{"formula": "Zr4TiIn5", "sg": "P4/mmm", "case": "(110) surface, 4.4 Å film", "xc": "r2SCAN", "DOS near E_F (about ±0.2 eV) [states/eV per atom]": 2.080}
{"formula": "Ga4P3As", "sg": "Pm", "case": "Si substituting for Ga (site 1 of 4), 1 in 16", "xc": "SevenNet-0 (machine-learned potential)", "substitution energy [eV]": 0.26}
{"formula": "orthorhombic TaW2SnS8", "sg": "#44", "case": "Li_i^{0}, 24-atom cell", "xc": "rVV10", "remark": "doubtful: the cells may differ in a second way, such as a distortion that only some of them made, so their differences needn't come from the stated change", "DOS near E_F (about ±0.4 eV) [states/eV per atom]": 0.219}
{"formula": "tetragonal Mg4Rh3Cu", "sg": "#139", "case": "(100) surface plane, 6.6 Å film", "xc": "HISS", "DOS near E_F (about ±0.2 eV) [states/eV per atom]": 0.317}
{"formula": "tetragonal Pd7BiTe2", "sg": "#139", "xc": "PBEsol", "formation enthalpy [eV/atom]": -0.24}
{"formula": "orthorhombic TiVO4", "sg": "#26", "xc": "rSCAN", "highest spin moment of any atom [Bohr magnetons]": 1.022}
{"formula": "cubic RuFeIrSi", "sg": "#216", "xc": "PET-OMat-S (machine-learned potential)", "V/N [Å³ per atom]": 13.1}
{"formula": "tetragonal PbSnO3", "sg": "#140", "xc": "optB88-vdW", "V/N [Å³ per atom]": 14.3, "experimental value": "PbSnO3 (Fd-3m): volume = 15.39 Å³/atom (diffraction)"}